According to PET-OMat-S (machine-learned potential), Cs2PbSnI6 (space group P4/mmm, no. 123) has a formation energy per atom of -1.11 eV atom⁻¹.

At the DFT-PBE level, Co2PtCu4 (space group R3m, no. 160) ((0001) in-plane biaxial strain of -3.6%, no out-of-plane cell relaxation) shows a magnetization M of 0.46 Bohr magnetons per atom.

At the DFT (r2SCAN) level, CoFe2Ni (space group Pmm2, no. 25) (lattice parameters set to CoPd2Ni values) (remark: doubtful) shows a ⟨vF⟩ of 2.627 10⁵ m/s.

At the rev-vdW-DF2 level, SnGeO2 (space group P4/nmm) (+1% uniaxial strain along [110]) shows a mean strain normal to the load axis of -0.140 %.

At the DFT-PBE level, ScInN2 (space group C2, no. 5) shows a volume of 12.3 Å³ per atom.

According to EAM (force field), Fe3PtNi3 (space group R3m, no. 160) has a volume of 11.7 Å³ per atom.

At the DFT-PBE level, rock-salt NbC (space group Fm-3m) (+1.6% biaxial strain in the (001) plane) shows a near-Fermi-level density of states (DOS, window half-width ≈ 0.2 eV) of 0.386 states/eV per atom, a ⟨vF⟩ of 7.805 10⁵ m/s, a strain-induced change in total energy of 12.24 meV atom⁻¹ and a mean biaxial stress (tension positive) of 10.79 GPa.

At the MACE-MPA-0 (machine-learned potential) level, GeSb2Te4 (GST-124) (space group R-3m, no. 166) (-2.25% [1-100] uniaxial strain, lateral dimensions fixed) shows a strain-induced change in total energy of 2.969 meV atom⁻¹ and an applied uniaxial stress (σ > 0 for tension) of -1.420 GPa.

At the PET-OMAD-S (machine-learned potential) level, an isolated sheet of BiSbSeTe2 (remark: without LO-TO splitting) shows an ω_max(Γ) of 183 cm⁻¹.

According to DFT-PBEsol, Ti3NbN4 (space group P4/mmm, no. 123) (+2.4% [110] uniaxial strain) has a calculated band-gap energy of 0.00 eV.

At the PET-OMat-S+D3(BJ) (machine-learned potential) level, MoSeTe (space group R3m) (+2% biaxial strain in the (0001) plane) shows a strain-induced change in total energy of 9.604 meV atom⁻¹ and a mean biaxial stress (tension positive) of 3.567 GPa.

At the PBE+D3 level, Si2GeO6 (space group C2, no. 5) ((001)-plane biaxial strain: +1.2%) shows a calculated Eg^dir of 4.710 eV.

Measurements on CuGaO2 (Pna21) find a band gap of 1.47 eV (powder, diffuse reflectance absorption edge). According to GW (G₀W₀@PBE), 2H-copper(I) gallium oxide (space group P63/mmc, no. 194) has a calculated Eg^dir of 2.724 eV.

At the SevenNet-l3i5 (machine-learned potential) level, Ti3V3Al2C4 (space group P3m1) shows a VRH shear modulus G of 79.86 GPa, an isotropic Young's modulus in the Voigt–Reuss–Hill (VRH) scheme of 205.1 GPa, a stiffness matrix element C11 of 288.3 GPa, a stiffness matrix element C12 of 109.9 GPa, a stiffness matrix element C13 of 98.64 GPa and a stiffness matrix element C33 of 239.5 GPa.

According to DFT-PBE, an isolated sheet of SnI2 (stannous iodide) (remark: without LO-TO splitting) has an ω_max(Γ) of 140 cm⁻¹.

Experimentally, In2O3 (R-3c) has an optical gap of 3.08 eV (rhombohedral (corundum-type), from the matched diffraction card and hexagonal indexing, powder, UV-visible absorption). At the LAK level, corundum-type indium sesquioxide shows a calculated band-gap energy of 1.80 eV.